With optB86b-vdW, we obtain for the Sc-Mn-Sn compound ScMn6Sn6 [P6/mmm, #191] (AFM, alternating (0001) planes) a density of states within about 0.4 eV of the Fermi level of 0.766 states/eV per atom and a largest spin moment on one atom of 2.213 μB. Measurements on ScMn6Sn6 (P6/mmm) find an ordered moment of 2.15 μB (for Mn, roughly, at 2 K, by neutron diffraction).
Calculations on hafnium tantalum niobium carbide (HfTa4NbC6) [P3m1, #156] (-1.2% [11-20] uniaxial strain) with DFT-PBEsol yield a density of states within about 0.4 eV of the Fermi level of 0.299 states/eV per atom, an energy relative to the unstrained cell of 2.646 meV/atom and a uniaxial stress, positive in tension of -6.230 GPa.
With DFT (r2SCAN), we obtain for niobium tungsten hafnium oxide (NbWHf2O8) [Immm, #71] a density of states within about 0.4 eV of the Fermi level of 0.497 states/eV per atom.
Calculations on indium lithium oxide (InLiO) [P4/mmm, #123] with DFT-PBEsol yield a density of states within about 0.4 eV of the Fermi level of 0.163 states/eV per atom.
With DFT-PBE, we obtain for niobium nitride (Nb5N6) [P6_3/mcm, #193] (remark: doubtful) a density of states within about 0.4 eV of the Fermi level of 0.287 states/eV per atom.
With DFT-PBEsol, we obtain for zirconium tantalum carbide (ZrTa2C3) [C2/m, #12] ((001)-plane biaxial strain: +1.5%) a density of states within about 0.4 eV of the Fermi level of 0.301 states/eV per atom, an energy relative to the unstrained cell of 9.176 meV/atom and a mean in-plane stress, positive in tension of 8.583 GPa.
With DFT-PBE, we obtain for TiVNbHfO8 [Pmmm, #47] a density of states within about 0.4 eV of the Fermi level of 0.381 states/eV per atom, a spin polarisation near the Fermi level of 70.51 % and a largest spin moment on one atom of 1.464 μB.
With DFT-PBEsol, we obtain for hafnium tin selenide (HfSn3Se8) [Pm-3m, #221] (2 GPa) a density of states within about 0.4 eV of the Fermi level of 0.707 states/eV per atom.
Calculations on zirconium titanium nitride (ZrTi5N6) [C2/m, #12] with DFT-PBE yield a density of states within about 0.4 eV of the Fermi level of 0.412 states/eV per atom.
With DFT-PBE, we obtain for Co2Ni3Si10 [Immm] a density of states within about 0.4 eV of the Fermi level of 0.185 states/eV per atom.
Calculations on Pt3NbS6Se2 [P2/m, #10] with optB88-vdW (remark: doubtful) yield a density of states within about 0.4 eV of the Fermi level of 0.349 states/eV per atom.
Calculations on hafnium tantalum chromium carbide (Hf2Ta3CrC6) [Cm, #8] with DFT-PBE yield a density of states within about 0.4 eV of the Fermi level of 0.287 states/eV per atom, a spin polarisation near the Fermi level of 1.21 % and a largest spin moment on one atom of 2.094 μB.
Calculations on cobalt nickel silicide (Co3NiSi8) [Cmmm, #65] (+2% [100] uniaxial strain) with TPSS yield a density of states within about 0.4 eV of the Fermi level of 0.277 states/eV per atom.
With DFT-PBE, we obtain for hafnium zirconium titanium silicide (HfZr2TiSi4) [Pm, #6] ((001)-plane biaxial strain: -3%) (remark: doubtful: the average over energy may be far from the value at the Fermi level itself, and can even change the other way) a density of states within about 0.4 eV of the Fermi level of 0.332 states/eV per atom.
Calculations on the Li-Co compound LiCo2 [P6_3/mmc, #194] (FM) with DFT-PBE yield a density of states within about 0.4 eV of the Fermi level of 0.914 states/eV per atom, a spin polarisation near the Fermi level of -61.02 % and a largest spin moment on one atom of 1.670 μB.
Calculations on Pt2TiCu9 [P4/mmm] (on the lattice of Pt2NiCu9) with PW91 yield a density of states within about 0.4 eV of the Fermi level of 0.591 states/eV per atom.